Simulation summary

| Compound | Symmetry | System | Method | Remark | Result | experiment |
|---|---|---|---|---|---|---|
| triiodoborane (BI₃) | P6₃/m, no. 176 | (213̄0) facet | r²SCAN+rVV10 | - | γ_surf 0.14 J/m^2 | - |
| B₈O | Cm, no. 8 | - | diffusion Monte Carlo on cohesion (with LDA's fixed nodes) | - | cohesive energy E_coh from diffusion quantum Monte Carlo 6.24 eV per atom | - |
| InAsTe₃ | R3m, no. 160 | - | vdW-DF-cx | - | mean atomic volume 28.6 Å^3/atom | - |
| V₂F₇ | C2/c, no. 15 | - | r²SCAN+U | - | magnetic moment 0.00 Bohr magnetons per atom | - |
| KAgSe₂ (120) surface | Pmmm, no. 47 | - | r²SCAN+rVV10 | - | γ_surf 0.35 J/m^2 | - |
| Ca₂OsH₆ | Fm3̄m, no. 225 | - | DFT-HSE06 | - | calculated direct gap Eg^dir 4.00 eV | - |
| LiY6S8 | Fm-3m | - | DFT-r2SCAN | - | mean atomic volume 22.0 Å^3/atom | - |
| K2SrCdSb2 | Pmc21 | (010) surface | DFT-r2SCAN | - | γ_surf 0.26 J/m^2 | - |
| Bi₂TiO₅ (110) surface | Cmc2₁, no. 36 | - | DFT-r2SCAN | - | γ_surf 0.77 J/m^2 | - |
| ScAsTe | Pnma, no. 62 | - | DFT-r2SCAN | - | magnetic moment 0.00 Bohr magnetons per atom | - |
| Li₂NiGe₂ (001) surface | I4₁/amd, no. 141 | no spin | DFT-r2SCAN | - | γ_surf 0.76 J/m^2 | - |
| SrV₄O₉ | P4/n, no. 85 | - | DFT-HSE06 | - | calculated direct gap Eg^dir 4.02 eV; ρ_calc 3.80 g/cm^3; E_compound − E_competing phases -2 meV/atom | - |
| SrAlSiH | P3m1, no. 156 | - | DFT-HSE06 | - | calculated direct gap Eg^dir 1.72 eV | - |
| In₂TeS₂ | I4₁md, no. 109 | - | r²SCAN+rVV10 | - | G 13 GPa; E 33 GPa | - |
| Sc₂TeSe | R3m, no. 160 | - | DFT-r2SCAN | - | formation enthalpy -1.57 eV per atom | - |
| CsAg₃Se₂ | C2/m, no. 12 | - | DFT-r2SCAN | - | mean atomic volume 26.4 Å^3/atom | volume 26.02 Å³/atom (diffraction) |
| TlSr₂CaCu₂O₇ | P4/mmm, no. 123 | - | DFT-r2SCAN | - | ρ_calc 6.46 g/cm^3; cohesive energy of the solid 4.61 eV per atom; DOS at the Fermi level 0.15 per eV per atom | - |
| PrInTe2 | R-3m | - | r²SCAN+rVV10 | - | ρ_calc 6.00 g/cm^3; E_compound − E_competing phases 50 meV/atom | - |
| hilgardite-1A (Ca₂B₅O₉Cl·H₂O) | - | - | DFT-r2SCAN | - | ρ_calc 2.68 g/cm^3; E_compound − E_competing phases -3 meV/atom; cohesive energy of the solid 6.05 eV per atom | density 2.71 g/cm³ (hilgardite, triclinic, single crystal) |
| Y6Co2Ga | Immm | - | DFT-r2SCAN | - | ρ_calc 5.35 g/cm^3; E_compound − E_competing phases 19 meV/atom; cohesive energy of the solid 4.33 eV per atom; DOS at the Fermi level 0.65 per eV per atom | - |
| Ba₂HgTeO₆ | R3̄, no. 148 | - | G₀W₀@r²SCAN (with r²SCAN's spin-orbit coupling added) | - | calculated min. direct gap (G0W0, incl. SOC) 1.95 eV; calculated difference between the direct and fundamental band gaps (G0W0+SOC) 0.00 eV | - |
| SiBCNH₃Cl₅ | P2₁/m, no. 11 | - | DFT-HSE06 | - | calculated band-gap energy 6.38 eV | - |
| Al2Zr5N3 | R-3m | (01-18) surface | DFT-r2SCAN | - | γ_surf 1.85 J/m^2 | - |
| Au₅Tl (112̄2) surface | P6/mmm, no. 191 | - | DFT-r2SCAN | perhaps lowered by a distortion | γ_surf 0.70 J/m^2 | - |
| Mn₃Co₂ | R3̄m, no. 166 | - | DFT-r2SCAN | - | maximum magnetic moment on an individual atom 3.41 μ_B; magnetization 0.00 T; magnitude of the spin polarisation of the Fermi-level density of states 0.00 %; min(E_non-FM) − EFM -64 meV per magnetic atom | - |
| BiSbTe | Pnma | - | HSEsol | - | magnetic moment 0.00 Bohr magnetons per atom | - |
| Mg₂NbN₃ | C2/c, no. 15 | - | DFT-r2SCAN | - | ρ_calc 4.89 g/cm^3; E_compound − E_competing phases 16 meV/atom; cohesive energy of the solid 5.26 eV per atom | - |
| Rb₂TeSe₄ (310) surface | C2/m, no. 12 | - | r²SCAN+rVV10 | - | γ_surf 0.34 J/m^2 | - |
| NiAsO₃ | P1, no. 1 | - | r²SCAN+U | - | mean atomic volume 10.5 Å^3/atom | - |
| c-titanium disulphide | - | - | the RPA on a reaction (on r²SCAN's orbitals, with some energies from r²SCAN) | from its rivals | average potential for lithium uptake down to 0.05 V in the random phase approximation 1.27 V | - |
| Na2MgCl4 | Pbam | - | DFT-HSE06 | - | calculated direct gap Eg^dir 6.41 eV | - |
| Ni₃Ir₈ | C2/m, no. 12 | - | DFT-r2SCAN | - | ρ_calc 19.42 g/cm^3; E_compound − E_competing phases 17 meV/atom; cohesive energy of the solid 6.44 eV per atom; DOS at the Fermi level 0.99 per eV per atom | - |